Computed values

* AlTlF4 (P4/mmm): SevenNet-0 (machine-learned potential) volume 14.8 Å³ per atom; vs expt.: volume = 14.36 Å³/atom (diffraction)
* ordered W0.5Mo0.5N (P3m1), (11-20) facet, 5.9 Å film: DFT-PBE ionization energy 4.13 eV
* PtNa2H6 (Fm-3m), (110) facet, 10.2 Å film: HSE06@PBE calculated minimum direct band gap 4.683 eV
* AlTlBr4 (C2/m): DFT (LDA) m_e* 0.76 mₑ
* BeGeAs2 (R3m), (11-20) facet, 3.8 Å film: revPBE calculated minimum direct band gap 1.384 eV
* ScBiSTe2 (R3m), freestanding sheet, 2 layers: PBE+D3(BJ) (remark: doubtful) WF 5.68 eV
* Sb2SSeI2 (Pmn21), S(Sb) (q = 0) (3-fold site), 24-atom cell, from the pure elements: PBE+D3(BJ) formation energy 1.87 eV
* ordered In0.5Ga0.5S0.5Se0.5 (R3m), freestanding sheet, 1 layer: PBE+D3 formation enthalpy -0.54 eV per atom
* CoNi3Si2 (Pmc21): DFT (r2SCAN) cell parameter a 3.647 angstrom, length of lattice vector b 7.005 angstrom, c-axis length 4.972 angstrom
* Zn3Cd2HgS6 (Pm): MACE-MPA-0+D3(BJ) (machine-learned potential) G_Hill 21.40 GPa, polycrystalline Young's modulus (Hill) 58.07 GPa, max. Γ phonon freq. (computed cell) 313.8 cm⁻¹, enthalpy of mixing ΔH_mix from the Pm end members Cd5HgS6 and Zn5HgS6 6.200 meV atom⁻¹, Poisson's ratio (Hill) 0.357, polycrystalline P-wave velocity 4.363 km s⁻¹
* GaIn5Sb2As4 (Pm): DFT-PBE theoretical density 5.334 g/cm³, average nearest-neighbour interatomic distance 2.646 angstrom, cell parameter a 7.691 angstrom, length of lattice vector b 4.430 angstrom, c-axis length 10.85 angstrom, interaxial angle β in the conventional cell 90.14 °
* CuO (P42/mmc): DFT-PBE density of states within about 0.2 eV of the Fermi energy 0.549 states/eV per atom, average v_F 2.997 10⁵ m/s